Q: What does r²SCAN give for Sn3CuRu2Zr3 (space group P-62m)?
A: The magnetic moment per atom is 0.00 Bohr magnetons per atom.

Task: estimate the r²SCAN result for orthorhombic aluminium tungstate.
Answer: enthalpy of formation -2.59 eV per atom

Task: estimate the r2SCAN-D4 result for MOF-74(Zn) with 3 out of 6 Zn atoms replaced by Mn and F on the aromatic rings.
Answer: PH3 binding energy (BE) 71.8 kJ mol⁻¹, D_calc 1.29 g/cm³, largest cavity diameter 11.5 Å and pore limiting diameter 10 Å

Q: What does r2SCAN+rVV10 give for the (010) facet of Yb3SiO (space group Pnma)?
A: The E_vac − EF is 2.83 eV.

Q: What does r²SCAN give for TaVO10P2 (space group P4/n)?
A: The calculated minimum direct band gap is 2.04 eV.

Task: estimate the G₀W₀@r2SCAN result for xenotime YPO4 (space group I41/amd).
Answer: lowest direct Eg^QP (G0W0 from r2SCAN) 9.29 eV and minimum direct gap minus fundamental gap from G0W0 on top of r2SCAN 0.04 eV
As measured, YPO4 (I41/amd) has an optical gap of 8.55 eV (powder, 7 K, exciton peak in VUV luminescence excitation spectrum).

Task: estimate the GGA-PBEsol result for threefold F in HfO2, 2 nm on 1.205 nm of SiO2 with a dipole of +0.4 V.
Answer: equivalent SiO₂ thickness 1.66 nm

Q: What does HSE06 with charge correction, band edges from PBE+U corrected to HSE06 give for the barium–oxygen complex in a film of Ga18In18N36 of thickness 400 nm and dopant density 1×10¹⁷ cm⁻³?
A: The defect level position above Ev is 0.6862 eV.